Simulation summary

Ni2PtCl6 in P-3m1 / DFT (r2SCAN) (remark: the magnetic order is undecided) / largest atomic moment 1.60 μB / magnetisation 0.00 T / lead of parallel spins over the best other order -2 meV per magnetic atom
tetragonal MgCrO2 in I4/mcm / r2SCAN+U / largest atomic moment 2.81 μB / magnetisation 0.00 T / lead of parallel spins over the best other order -360 meV per magnetic atom
triclinic Cs3MnO2(SeO3) in P-1 / r2SCAN+U / largest atomic moment 3.14 μB / magnetisation 0.00 T / lead of parallel spins over the best other order -62 meV per magnetic atom
ZnMn4O5 in I-4m2 / r2SCAN+U / largest atomic moment 4.00 μB / magnetisation 0.00 T / lead of parallel spins over the best other order -161 meV per magnetic atom
orthorhombic Sc3Fe4Ge4 in Immm / DFT (r2SCAN) / largest atomic moment 2.55 μB / magnetisation 0.00 T / size of the spin polarisation at Fermi level 0.0 % / lead of parallel spins over the best other order -50 meV per magnetic atom
tetragonal MnCoSb in P4_2/mmc / DFT (r2SCAN) / largest atomic moment 3.77 μB / magnetisation 1.08 T / size of the spin polarisation at Fermi level 15 % / lead of parallel spins over the best other order 19 meV per magnetic atom [measured: MnCoSb (Fm-3m superstructure of C1b): saturation moment per atom = 1.27 μB (stoichiometric bulk sample)]
hexagonal La5Ni24Rh2Ir6 in P6/mmm / DFT (r2SCAN) / largest atomic moment 0.80 μB / magnetisation 0.38 T / size of the spin polarisation at Fermi level 51 % / lead of parallel spins over the best other order 6 meV per magnetic atom
NiMn2O5 in P-1 / DFT (PBE) / largest atomic moment 2.35 μB / magnetisation 0.59 T / lead of parallel spins over the best other order -126 meV per magnetic atom
rhombohedral Ti3Pt4Sb4 in R3m / DFT (r2SCAN) (remark: the magnetic order is undecided) / largest atomic moment 0.74 μB / magnetisation 0.04 T / size of the spin polarisation at Fermi level 56 % / lead of parallel spins over the best other order 0.0 meV per magnetic atom
monoclinic Fe7V3O16 in Cm / r2SCAN+U / largest atomic moment 3.91 μB / magnetisation 0.54 T / lead of parallel spins over the best other order -79 meV per magnetic atom
orthorhombic Ca2CrO4 in Pnma / r2SCAN+U (remark: the magnetic order is undecided) / largest atomic moment 1.51 μB / magnetisation 0.00 T / lead of parallel spins over the best other order -0.4 meV per magnetic atom
KThF4 in Pm / DFT (r2SCAN) / largest atomic moment 0.46 μB / magnetisation 0.00 T / lead of parallel spins over the best other order -27 meV per magnetic atom
KNiVSe3 in Cmcm / DFT (r2SCAN) (remark: the magnetic order is undecided) / largest atomic moment 1.77 μB / magnetisation 0.03 T / size of the spin polarisation at Fermi level 32 %
tetragonal Sr2CoO2Cl2 in I4/mmm / DFT (PBE) / largest atomic moment 2.01 μB / magnetisation 0.22 T / size of the spin polarisation at Fermi level 81 % / lead of parallel spins over the best other order 0.0 meV per magnetic atom
tetragonal Ba2MnF6 in I4/mmm / r2SCAN+U / largest atomic moment 4.17 μB / magnetisation 0.00 T / lead of parallel spins over the best other order -27 meV per magnetic atom
orthorhombic Nb2V3MoFe3 in Imma / DFT (r2SCAN) / largest atomic moment 2.20 μB / magnetisation 0.49 T / size of the spin polarisation at Fermi level 19 % / lead of parallel spins over the best other order 17 meV per magnetic atom
tetragonal Mn2FeCl6 in P-42_1m / r2SCAN+U (remark: the magnetic order is undecided) / largest atomic moment 4.50 μB / magnetisation 0.00 T / lead of parallel spins over the best other order -20 meV per magnetic atom
TiFeGe in P-62m / DFT (r2SCAN) / largest atomic moment 2.29 μB / magnetisation 0.00 T / size of the spin polarisation at Fermi level 0.0 % / lead of parallel spins over the best other order -79 meV per magnetic atom
tetragonal Cs7V2F11 in I4/mmm / r2SCAN+U / largest atomic moment 2.27 μB / magnetisation 0.00 T / lead of parallel spins over the best other order -22 meV per magnetic atom
hexagonal Zr2FeCo3 in P6_3/mmc / DFT (PBE) / largest atomic moment 2.07 μB / magnetisation 0.00 T / size of the spin polarisation at Fermi level 0.0 % / lead of parallel spins over the best other order -4.7 meV per magnetic atom
CeCoGa5 in P4/mmm / DFT (r2SCAN) / largest atomic moment 0.59 μB / magnetisation 0.07 T / size of the spin polarisation at Fermi level 27 % / lead of parallel spins over the best other order 6 meV per magnetic atom
monoclinic CoNi5Rh in Cm / DFT (r2SCAN) / largest atomic moment 2.10 μB / magnetisation 0.98 T / size of the spin polarisation at Fermi level 73 % / lead of parallel spins over the best other order 58 meV per magnetic atom
YbTaO4 in C2/c / DFT (PBE) / largest atomic moment 0.84 μB / magnetisation 0.16 T / size of the spin polarisation at Fermi level 100 % / lead of parallel spins over the best other order 1 meV per magnetic atom [measured: YbTaO4 (M' monoclinic, P2/c): saturation moment per atom = 0.249 μB (powder, isothermal magnetization up to 14 T)]
MnVI4 in Imma / r2SCAN+rVV10 / largest atomic moment 4.54 μB / magnetisation 0.00 T / lead of parallel spins over the best other order -8 meV per magnetic atom